## β-Ga2O3 in C2/m
r²SCAN+rVV10 results
volume per atom: 10 Å³ per atom
experimental value: volume 10.44 Å³/atom (273 K, diffraction)

## orthorhombic AlVB in Cmcm
r²SCAN results
volume per atom: 11 Å³ per atom

## tetragonal Ni2ZrP2 in I4/mmm
r²SCAN results
volume per atom: 13 Å³ per atom

## trigonal CdMg2F6 in P-31m
r²SCAN results
volume per atom: 12 Å³ per atom

## cubic double perovskite BiBaO3
r²SCAN results
volume per atom: 17 Å³ per atom
experimental value: volume 16.90 Å³/atom (diffraction)

## cubic TiScN2 in Fd-3m
r²SCAN results
volume per atom: 10 Å³ per atom

## tetragonal PbSbO2I in I4mm
rev-vdW-DF2 results
volume per atom: 22 Å³ per atom

## α-USrO4
r²SCAN+rVV10 results
volume per atom: 14 Å³ per atom

## Hg2InTaO6 in R-3
r²SCAN results
volume per atom: 13 Å³ per atom

## NbOCl3 in Cc
r²SCAN+rVV10 results
volume per atom: 23 Å³ per atom
experimental value: NbOCl3 (P-421m): volume 23.43 Å³/atom (diffraction)

## tetragonal IrRu3Ca2Si4 in P42/mcm
r²SCAN results
volume per atom: 17 Å³ per atom

## NaPaO3 in Pnma
r²SCAN+rVV10 results
volume per atom: 14 Å³ per atom

## tetragonal zircon VBiO4
r²SCAN results
volume per atom: 14 Å³ per atom
experimental value: volume 14.63 Å³/atom (diffraction)

## monoclinic Ni3LiO6 in C2/m
r²SCAN+U results
volume per atom: 10 Å³ per atom

## layered LiCoO2 in R-3m
r²SCAN results
volume per atom: 8 Å³ per atom
experimental value: volume 8.06 Å³/atom (diffraction)

## orthorhombic ZrCs2O3 in Cmcm
r²SCAN results
volume per atom: 22 Å³ per atom